When Ge₃PbSiSn₇ [#156] (at a pressure of 3 GPa) is calculated with r2SCAN, the cell volume per atom is 30 Å³/atom. We ran HSE06 on GaO₈SbTa₂ [#3] and found that its heat of formation is -2.3 eV per atom. We ran rigid-ion Morse (force field) on Ni2SiO4 [Fd-3m] (+1.6% biaxial strain in the (110) plane) and found that its cell volume per atom is 10 Å³/atom. As measured, unstrained Ni2SiO4 (Fd-3m) has a volume of 9.30 Å³/atom (293 K, diffraction). When C₂Ge₃Pb₅ [#160] (at a pressure of 4 GPa) is calculated with r2SCAN, the near-Fermi-level density of states (DOS, window half-width ≈ 0.2 eV) is 0.193 states/eV per atom.